Calculated properties

* trigonal TiTe₂ (space group P3̄c1): r2SCAN+rVV10 atomic volume 29 A^3/atom; vs experiment: TiTe2 (P-3m1): volume = 26.76 Å³/atom (diffraction)